DFT results

Formula	Symmetry	Case	Theory	Remark	Result	experimental value
CaTiO2S	No. 123	lattice parameters set to CaTiO2Se values	HSE06	-	computed smallest direct gap 2.412 eV	-
RbCuH2O2	No. 5	-	MACE-MPA-0+D3(BJ) (machine-learned potential)	-	volume 16.0 Å³ per atom	-
Ta5MoC6	No. 12	applied [010]–[001] shear of +3.6%	PBEsol	-	density of states within about 0.4 eV of the Fermi level 0.346 states/eV per atom; energy relative to the unstrained cell 9.826 meV/atom; shear stress 8.031 GPa	-
Fe3Co2Ni	Cmmm	on the lattice of Fe3Co2Pd	PBEsol	-	magnetic moment 2.12 μB per atom	-
Mg4GeSiO8	No. 12	lattice parameters set to Mg4SnSiO8 values	PBE	doubtful	hole mass (harmonic mean over directions) 3.180 m_e	-
Ag2S	P63/mmc	-	PBEsol	-	computed band gap 0.00 eV	Ag2S (monoclinic, P21/c): band gap = 1.0 eV
CuPt-ordered InGaSb2	-	-2.25% (0001) biaxial strain, out-of-plane dimension fixed	PET-OMat-S (machine-learned potential)	-	lowest optical phonon at the zone centre (negative if imaginary) 29.59 cm⁻¹	-
HgMnSSe	No. 8	under biaxial strain of +3% in the (001) plane	PET-OMat-S (machine-learned potential)	doubtful	volume 27.2 Å³ per atom	-
Cs3ScBr6	Fm-3m	-	r²SCAN	-	formation energy -2.13 eV per atom	-
CsCl-type SiRu	No. 221	lattice parameters set to AlRu values	PET-OMat-S (machine-learned potential)	-	bulk modulus 184 GPa	-
PdMoTe4	No. 164	P = 1 GPa	r²SCAN	-	density of states within about 0.2 eV of the Fermi level 0.552 states/eV per atom	-
MgSnP2	No. 156	-	HSE06	-	computed smallest direct gap 0.276 eV	-
Sr2ZrSnO6	No. 123	-	r²SCAN	-	computed band gap 4.04 eV	-
Ge2Y2Te5	P-3m1	-	LDA	-	electron effective mass 1.04 electron masses	-
Si7C6Ge	No. 44	uniaxial strain ε = +1.6% along [001]	PBE+D3(BJ)	-	computed band gap 0.00 eV	-
WMo7N8	No. 10	under biaxial strain of +1% in the (100) plane	PBE	-	density of states within about 0.4 eV of the Fermi level 0.496 states/eV per atom; energy relative to the unstrained cell 4.441 meV/atom; mean in-plane stress, positive in tension 7.184 GPa	-
Sc4InN5	No. 71	-	SevenNet-0 (machine-learned potential)	-	volume 11.8 Å³ per atom	-
Sn3GeO4	C2/m	at 1.5 GPa	GLLB-SC	-	electron effective mass 0.38 electron masses	-
BiSbTe3	-	sheet, +1.5% uniaxial strain in its plane, at right angles to a shortest lattice vector	LDA	-	electron affinity 3.99 eV	-
CaCl2-type CaBr2	No. 58	under biaxial strain of +1.2% in the (100) plane	MACE-MPA-0 (machine-learned potential)	-	volume 35.0 Å³ per atom	unstrained CaBr2 (Pnnm): volume = 32.74 Å³/atom (diffraction)
ZnSnO2	No. 99	P = 1 GPa	PBE+D3(BJ)	-	volume 16.0 Å³ per atom	-
CaNa2ZrS4	No. 7	-	SevenNet-l3i5 (machine-learned potential)	-	bulk modulus 50 GPa	-
Ag2Y	No. 227	lattice parameters set to Li2Y values	r²SCAN	-	density of states within about 0.2 eV of the Fermi level 0.786 states/eV per atom; shear modulus (Hill average) 12.66 GPa; Young's modulus (Hill average) 34.38 GPa; elastic constant C11 60.38 GPa; elastic constant C12 30.21 GPa; elastic constant C44 11.26 GPa	-
CaF2	No. 225	-	PBEsol	-	lattice constant a 5.412 Å; density 3.271 g/cm³; mean distance to the nearest neighbour 2.344 Å	a = 5.46 Å (fluorite, 298 K), density = 3.18 g/cm³ (cubic, 293 K)
Ge2SeTe	-	sheet, -2% uniaxial strain in its plane, at right angles to a shortest lattice vector	GLLB-SC	-	computed smallest direct gap 1.131 eV	-
PdAl	No. 221	lattice parameters set to NiAl values	r²SCAN	-	mean distance to the nearest neighbour 2.478 Å; mean distance from the Pd site to its 8 nearest neighbours 2.478 Å	-
CdZn3Te4	Amm2	+2.4% uniaxial strain along [001]	AM05	-	volume 29.8 Å³ per atom	-
InSbPAs	No. 25	-	PBEsol	doubtful	mean Fermi velocity 6.418 10⁵ m/s	-
LiCuS	F-43m	at 12 GPa	PET-OMAD-S (machine-learned potential)	-	volume 12.1 Å³ per atom	-
Ta3Nb5N8	Pm	at 4 GPa	r²SCAN	-	density of states within about 0.4 eV of the Fermi level 0.167 states/eV per atom	-
Bi2ScIn3N6	No. 5	-	LDA	-	computed band gap 0.45 eV	-
MnNi	No. 38	-	PET-OMat-S (machine-learned potential)	-	volume 10.8 Å³ per atom	MnNi (P4/mmm): volume = 11.89 Å³/atom (diffraction)